CaCN₂ (calcium carbodiimide) in R3̄m (+1.6% (0001) biaxial strain) was studied in DFT (PBE), where its computed Eg (direct) equals 4.400 eV.
Within DFT (PBEsol), CdCS₃ in R3̄c (remark: doubtful) is found to have a harmonic mean of the directional hole effective masses of 0.882 m_e.
Within DFT (PBEsol), Pd₂Cd₃ in P3̄m1 is found to have a mass per unit volume of 9.495 g/cm3, an average nearest-neighbor distance of 2.725 Å, a lattice parameter a of 4.504 Å, a c of 5.476 Å and an average distance from the Cd site to its first coordination shell of 2.931 Å.
Within DFT (r2SCAN), LiPt in P6̄m2 is found to have a bulk resistivity × MFP, c direction of 33.18 10⁻¹⁶ Ω m².
Within GFN1-xTB (tight binding), InAlP2 in P3m1 (+1.6% biaxial strain in the (0001) plane) is found to have an energy difference ΔE with respect to the unstrained lattice of 4.968 meV per atom and a ⟨σ∥⟩ (tension positive) of 2.086 GPa.
Measurements on unstrained Cs2AgSbCl6 (Fm-3m) find a volume of 30.32 Å³/atom (213 K, diffraction). caesium silver antimony chloride double perovskite in Fm3̄m (+1.2% (111) biaxial strain) was studied in DFT (PBEsol), where its volume per atom equals 30 Å3/atom.
Within PBEsol+D3(BJ), L10 AuCu in P4/mmm (+1% biaxial strain in the (001) plane) is found to have an electronic density of states near the Fermi level (within about 0.2 eV) of 0.305 states/eV per atom, a mean Fermi speed of 11.08 10⁵ m/s, an energy difference ΔE with respect to the unstrained lattice of 1.202 meV per atom and a ⟨σ∥⟩ (tension positive) of 1.135 GPa.
In the lab, unstrained PtS (cooperite, tetragonal, P42/mmc) shows a density of 10.04 g/cm³. In the lab, unstrained PtS (tetragonal, B17, P42/mmc) shows a = 3.469, c = 6.109 Å. PtS (platinous sulfide) in P4₂/mmc (uniaxial [001] strain of -1.5%) was studied in DFT (r2SCAN), where its lattice parameter a equals 3.521 Å, its c equals 6.020 Å, its mass per unit volume equals 10.11 g/cm3, its average nearest-neighbor distance equals 2.316 Å, its distance from sulfur to the closest atom in its first coordination shell equals 2.316 Å and its longest center-to-vertex distance in the S coordination polyhedron equals 2.316 Å.
Within DFT (PBEsol), Ag in Im-3m is found to have a mean Fermi speed of 13.73 10⁵ m/s and an energy relative to fcc of 41.68 meV per atom.
Within PET-OMAD-S (machine-learned potential), Li₂CuGe in F4̄3m is found to have a ΔHf of -0.3 eV atom⁻¹.
Experiment gives TaB2 (P6/mmm) a formation enthalpy of -52 kcal/mol (hexagonal). Within DFT (LDA), AlB2-type TaB2 in P6/mmm (remark: doubtful: it includes the strain energy of another functional's geometry) is found to have a ΔHf of -0.8 eV atom⁻¹.
In experiments on ZrN (Fm-3m) at ambient pressure, the C11 is 471 GPa (295 K, neutron scattering), the C12 is 88 GPa (295 K, neutron scattering), the C44 is 138 GPa (295 K, neutron scattering) and the Poisson's ratio is 0.25. In experiments on ZrN (fcc, Fm-3m) at ambient pressure, the Young's modulus is 510 GPa. In experiments on ZrN (rock salt, Fm-3m) at ambient pressure, the shear modulus is 153 GPa (average shear modulus). rock-salt ZrN in Fm-3m (at 5 GPa) was studied in PET-OMAD-S (machine-learned potential), where its arithmetic mean of the Voigt and Reuss shear moduli equals 143.4 GPa, its Hill-averaged Young's modulus equals 364.9 GPa, its elastic constant C11 equals 583.5 GPa, its elastic constant C12 equals 107.9 GPa, its elastic constant C44 equals 101.0 GPa and its Poisson's ratio (Voigt–Reuss–Hill average) equals 0.272.
Within DFT (PBE), ω-titanium ((0001)-plane biaxial strain: -1.5%, cell clamped out of plane) is found to have an electronic density of states near the Fermi level (within about 0.2 eV) of 0.948 states/eV per atom and a mean Fermi speed of 2.530 10⁵ m/s.
ordered Na₀.₂₅Li₀.₇₅Cl in Pm3̄m was studied in PBE+D3(BJ), where its energy relative to the composition-weighted average of NaCl and LiCl in their Fm3̄m forms equals 36.76 meV per atom.
TaSiC2 in P-4m2 was studied in PET-OMAD-S (machine-learned potential), where its elastic constant C44 equals 64.51 GPa, its Poisson's ratio (Voigt–Reuss–Hill average) equals 0.345, its isotropic aggregate VP equals 6.123 km s⁻¹, its speed of sound (shear waves, polycrystal) equals 2.978 km s⁻¹ and its elastic Debye temperature θD equals 433.0 K.
Ge5Si in P3m1 (+0.75% biaxial strain in the (11-20) plane) was studied in PET-OMAD-S (machine-learned potential), where its volume per atom equals 22 Å3/atom.
Li₂AlGaTe₄ in I4̄ was studied in DFT (PBEsol), where its bulk modulus equals 30 GPa.
Within RPBE, ZnGeN₂ (zinc germanium dinitride) in R3̄m (-2.4% (0001) biaxial strain) is found to have an energy difference ΔE with respect to the unstrained lattice of 18.41 meV per atom and a ⟨σ∥⟩ (tension positive) of -12.48 GPa.
In experiments on Sc (P63/mmc), the shear modulus is 28.8 GPa (296 K, low reliability), the Young's modulus is 75.5 GPa (hcp), the C11 is 99.3 GPa (single crystal) and the C12 is 44.8 GPa (single crystal, 300 K). Within DFT (PBEsol), hcp scandium is found to have an electronic density of states near the Fermi level (within about 0.2 eV) of 1.937 states/eV per atom, a mean Fermi speed of 2.357 10⁵ m/s, an arithmetic mean of the Voigt and Reuss shear moduli of 34.45 GPa, a Hill-averaged Young's modulus of 86.10 GPa, an elastic constant C11 of 106.7 GPa and an elastic constant C12 of 38.97 GPa.
Within PET-OMAD-S (machine-learned potential), YIn₂Cu₃O₆ in C2/m is found to have an arithmetic mean of the Voigt and Reuss shear moduli of 31.27 GPa, a Hill-averaged Young's modulus of 86.74 GPa, a highest Γ-point phonon frequency of the simulation cell of 655.6 cm^-1, an energy relative to the composition-weighted average of YCuO₂ and InCuO₂ in their R3̄m forms of 23.49 meV per atom, a Poisson's ratio (Voigt–Reuss–Hill average) of 0.387 and an isotropic aggregate VP of 5.351 km s⁻¹.
Within PET-OMAD-S (machine-learned potential), C15 LaIr₂ (remark: without LO-TO splitting) is found to have a highest-frequency Γ mode without LO–TO splitting of 183 cm^-1.
Within DFT (PBEsol), PbFCl-type BaFI is found to have a computed Eg of 3.8 eV.
Within DFT (PBE), BSb (boron antimonide) in F4̄3m is found to have a computed Eg of 0.8 eV.
InBPSb in R3m ((0001)-plane biaxial strain: +3%, cell clamped out of plane) was studied in LDA+SOC, where its computed Eg (direct) equals 0.261 eV.
Within DFT (PBEsol), MgSc in Pm3̄m (at the lattice parameters of MgLa) is found to have an average nearest-neighbor distance of 3.383 Å and an average distance from the Sc site to its 8 nearest neighbors of 3.383 Å.
Within GW (G₀W₀@PBE), antifluorite disodium selenide in Fm3̄m (uniaxial [001] strain of +3%) is found to have a computed Eg (direct) of 3.552 eV.
ordered Sc₀.₅Al₀.₅N in P4̄m2 ((001)-plane biaxial strain: +2%, cell clamped out of plane) was studied in HSE03, where its computed Eg equals 3.2 eV.
Within DFT (LDA), rock salt strontium monosulfide is found to have a CBM effective mass of 0.39 m_e.
Within DFT (PBEsol), Ca4TeS3 in Pm-3m is found to have a bulk modulus of 54 GPa.
When unstrained Cu2O (Pn-3m) is measured, the band gap is 2.16 eV. Cu2O in Pn-3m (+1% biaxial strain in the (001) plane) was studied in PBE+D3, where its computed Eg equals 0.5 eV.
Within AM05, WC-type molybdenum monophosphide ([0001] axis strained by +1.6%, remaining dimensions unchanged) is found to have an ab-plane ρ × λ of 12.54 10⁻¹⁶ Ω m², a bulk resistivity × MFP, c direction of 8.939 10⁻¹⁶ Ω m², an energy difference ΔE with respect to the unstrained lattice of 5.537 meV per atom and a uniaxial stress (+ tensile, − compressive) of 8.002 GPa.
Zr₂Ag in I4/mmm was studied in LDA (VWN), where its electronic density of states near the Fermi level (within about 0.2 eV) equals 0.638 states/eV per atom and its mean Fermi speed equals 4.146 10⁵ m/s.